Ag₃PtNiY₃ (space group P6̄2c, hexagonal); SevenNet-0 (machine-learned potential); transverse speed of sound in a polycrystal 1.545 km/s; elastic Debye temperature 186.7 K
Y2PdGa (space group Fm-3m), (110) surface, 5.0 Å film; DFT-LDA; computed band gap 0.00 eV
tavorite-type CoLiSO₄F, Fe-for-Co substitution (Fe_Co) (site 1 of 2), site fraction 1/4; r2SCAN+rVV10; net spin moment of the cell 13 μB; largest spin moment on one atom 3.530 μB
Cd₃MgSe₄ (space group P3m1, trigonal); r2SCAN meta-GGA; lattice constant a 4.311 Å; lattice constant c 14.03 Å
CsClF (space group I4/mmm, tetragonal), (110) surface plane, 6.0 Å thick film; vdW-DF2 (remark: doubtful: it includes the strain energy of another functional's geometry); surface energy 0.20 J/m2
Zn₄MgSe₄Te (space group Cm, monoclinic), (010) surface plane, 8.2 Å thick film; PET-OMAD-S (machine-learned potential); surface energy 0.37 J/m2
Co2Ge, (100) film, about 7 Å thick, with Pt for the outermost Co; r2SCAN meta-GGA; density of states within about 0.2 eV of the Fermi level 0.526 states/eV per atom; spin polarisation near the Fermi level -40.03 %; largest spin moment on one atom 2.010 μB
Ag₃Cs₃P₂ (space group R3̄m, rhombohedral), neutral P vacancy (V_P), 32-atom cell, μ_i = μ_i(pure element); DFT-LDA (remark: doubtful: it includes the strain energy of another functional's geometry); formation energy 2.77 eV
Fe₁₂Sc (space group I4/mmm, tetragonal), Ru-for-Fe substitution (Ru_Fe) (site 3 of 3), site fraction 1/24; PET-OMat-S (machine-learned potential); substitution energy 0.21 eV
Ga₆As₅Sb (space group Pmm2, orthorhombic), neutral Sb-on-As antisite (Sb_As) (site 2 of 3), 24-atom cell, μ_i = μ_i(pure element); r2SCAN meta-GGA; formation energy 0.68 eV
ScAl2B3N6 (space group Cm); DD-RSH-CAM; computed widest gap near the Fermi level 4.954 eV; computed gap between filled and empty levels 4.954 eV
HfK₂H₄F₂ (space group Amm2, orthorhombic); TASK; computed band gap 5.20 eV
Nb₈Ta (space group I4/mmm, tetragonal), (100) surface plane, 14.7 Å thick film; HSE06 hybrid DFT; work function 3.50 eV
KZnP (space group P63/mmc), (11-20) surface, 8.1 Å film; r2SCAN meta-GGA; computed band gap 1.78 eV
Sc3Pt2In (space group P4/mmm); r2SCAN meta-GGA; volume 19.4 Å³/atom
Al₄InPSb₄ (space group I4̄, tetragonal); DFT (PBEsol); volume 28.1 Å³/atom
Ti5SiCN3 (space group Imm2); DFT (PBEsol); mean distance from Si to its 6 nearest neighbours 2.369 Å
ZnRhZrMg (space group F4̄3m, cubic), (110) surface plane, 9.1 Å thick film; HSE06 hybrid DFT; work function 3.78 eV
Mn13Fe3 (space group Amm2), Zn substituting for Fe (next to 2 Fe and 10 Mn), 1 in 6; DFT (PBEsol) (remark: doubtful: two programs disagree under PBEsol); substitution energy 0.48 eV
sillimanite (Al₂SiO₅), Sn-for-Si substitution (Sn_Si), site fraction 1/4; HSEsol; computed widest gap near the Fermi level 5.728 eV; computed gap between filled and empty levels 5.728 eV; vs experiment: undoped Al2SiO5 (Pnma): band gap = 9.1 eV (single crystal, XPS valence edge plus core-level electron energy loss onset)
CoFe₅ (space group P3̄m1, trigonal), (112̄0) surface plane, 4.0 Å thick film; HSE06 hybrid DFT; density of states within about 0.2 eV of the Fermi level 0.452 states/eV per atom; spin polarisation near the Fermi level -56.44 %; largest spin moment on one atom 3.131 μB
CaH₄O₂BrCl (space group Cm, monoclinic); DFT (PBEsol); formation energy -1.52 eV/atom
Pt₄V (space group I4/m, tetragonal), (110) surface plane, 13.0 Å thick film; rMS-RPBEl; density of states within about 0.2 eV of the Fermi level 1.251 states/eV per atom
Sr2PdGa3 (space group P-6m2), neutral Pd interstitial, 24-atom cell; r2SCAN meta-GGA; largest shift of a host atom 0.606 Å
ZnSnAsSb (space group Cc); HISS+SOC; computed smallest direct gap 0.591 eV; hole mass (harmonic mean over directions) 0.076 m_e
Ti10PtSb5 (space group I422), neutral Ti vacancy (6-fold site), 32-atom cell, from the pure elements; HSE06 hybrid DFT (remark: doubtful: it includes the strain energy of another functional's geometry); formation energy 1.94 eV
Mo₅Ti₂ (space group R3̄m, rhombohedral), Pb-for-Mo substitution (Pb_Mo) (site 2 of 3), site fraction 1/20; HSE06 hybrid DFT (remark: doubtful: it includes the strain energy of another functional's geometry); substitution energy 1.58 eV
Mg10SeSTe8 (space group C222); HSE06 hybrid DFT; density 3.616 g/cm³; mean distance to the nearest neighbour 2.707 Å; lattice constant a 6.342 Å; lattice constant b 31.39 Å; lattice constant c 6.342 Å; mean distance from S to its 4 nearest neighbours 2.516 Å
CoZr₂Si₂ (space group C2/m, monoclinic), (001) surface plane, 8.2 Å thick film; r2SCAN+rVV10; density of states within about 0.2 eV of the Fermi level 0.792 states/eV per atom
Nb₇TaN₅ (space group Amm2, orthorhombic), neutral interstitial H (Hᵢ), 26-atom host supercell; r2SCAN meta-GGA; largest shift of a host atom 0.062 Å
GaAl₂Hf (space group F222, orthorhombic); BEEF-vdW; volume 17.2 Å³/atom
orthorhombic LaYO3 (space group Pnma); HSE06 hybrid DFT; lattice constant a 6.068 Å; lattice constant b 8.531 Å; lattice constant c 5.864 Å; vs experiment: a = 5.89, b = 6.086, c = 8.511 Å (orthorhombic perovskite, Pbnm setting, on the paper's own axes)